DFT results

1. NbW4 (C2/m): PET-MAD-S 1.6 (machine-learned potential) volume 16.3 A^3/atom
2. Al5InGa2P2As6 (Pm): SCAN calculated band gap 1.55 eV
3. SiO2 (I41/amd): HSE06@PBE calculated minimum direct energy gap 8.561 eV [expt.: SiO2 (P42/mnm): optical gap 8.75 eV (single crystal, 290 K, optical absorption threshold)]
4. Pb3C2Ge (P3m1): r²SCAN (remark: doubtful: it includes the strain energy of another functional's geometry) E_f 1.15 eV per atom
5. tetragonal WO3 (P4/ncc), under biaxial strain of +1.5% in the (100) plane: GGA-PBE (remark: doubtful) conduction-band effective mass 0.25 mₑ [expt.: unstrained WO3 (P21/c): electron mass 0.9 m_e (298 K, approximate value)]
6. Zr6CoAl2 (P-62m): GGA-PBEsol (remark: doubtful: the k-mesh, or the interpolation on it, may be too coarse) DOS within ~0.2 eV of EF 1.149 states/eV per atom
7. Zn5Ga (P-6m2), ε_[1-100] = -3%, uniaxial: WC (remark: doubtful: the k-mesh, or the interpolation on it, may be too coarse) DOS within ~0.2 eV of EF 0.259 states/eV per atom
8. PbGe3 (P-6m2): GGA-PBE E_f 0.17 eV per atom
9. Cu2MnSnS4 (Fmm2): WC total magnetic moment per atom 0.00 Bohr magnetons per atom [expt.: Cu2MnSnS4 (I-42m): saturation moment per atom 0.5875 μB (in a saturating field, 1.4 K, vibrating-sample magnetometry)]
10. NiCu2 (Fm-3m): LDA (remark: doubtful: differences from other cells or methods may come from unequal k-meshes, smearings or other settings; without LO-TO splitting) maximum zone-center phonon frequency (no LO-TO splitting) 287 cm-1
11. NaCo5O3F5 (Cm), +1.5% uniaxial strain along [010]: GGA-PBE (remark: not the ground state) total magnetic moment per atom 1.07 Bohr magnetons per atom
12. Nb2V2CN3 (Imm2), ε_[001] = +1.5%, uniaxial: r²SCAN first-shell Nb bond distance (max.) 2.227 Å, mean strain normal to the load axis -0.334 %